formula & space group & case & method & remark & result & experiment \\
\hline
TiMoGe$_{2}$Si$_{2}$ & Amm2, No. 38 & +1% strain applied along the [001] axis & HSE06 & - & density of states N(E) averaged over approximately E$_{F}$ ± 0.2 eV 0.330 states/eV per atom; energy difference ΔE with respect to the unstrained lattice 1.387 meV atom⁻¹; uniaxial stress σ (positive in tension) 3.137 GPa & - \\
BaMgF4 & Cmcm & - & RS-DDH & - & calculated min. direct gap 12.02 eV & BaMgF4 (Cmc21): optical gap 9.5 eV (absorption onset from transmission and excitation spectra) \\
VCu$_{3}$ & Fm-3m, No. 225 & - & PBEsol+SOC & - & density of states N(E) averaged over approximately E$_{F}$ ± 0.2 eV 0.557 states/eV per atom & - \\
YIrAl$_{2}$ & Cmcm, No. 63 & - & r2SCAN & - & cell volume per atom 19 Å3/atom & - \\
LiSc$_{2}$TaO$_{6}$ & R3, No. 146 & (0001) plane strained biaxially by +0.75% & DD-RSH-CAM+SOC & - & calculated min. direct gap 7.543 eV & - \\
PNO & Cc & +1.5% biaxial strain in the (001) plane & r2SCAN & without LO-TO splitting & highest-frequency Γ mode without LO–TO splitting 1326 cm^-1 & - \\
NiAsS & Pmn2$_{1}$, No. 31 & - & HSE06 & doubtful: it includes the strain energy of another functional's geometry & heat of formation -0.3 eV atom⁻¹ & - \\
CsKS & R-3m, No. 166 & using the CsKSe cell parameters & PBEsol & - & frequency of the lowest Γ-point optical mode (negative values denote imaginary frequencies) 42.87 cm^-1; average high-frequency dielectric constant 3.333; zero-frequency electronic refractive index (directional average) 1.826; birefringence (n$_{e}$ − n$_{o}$) -0.028 & - \\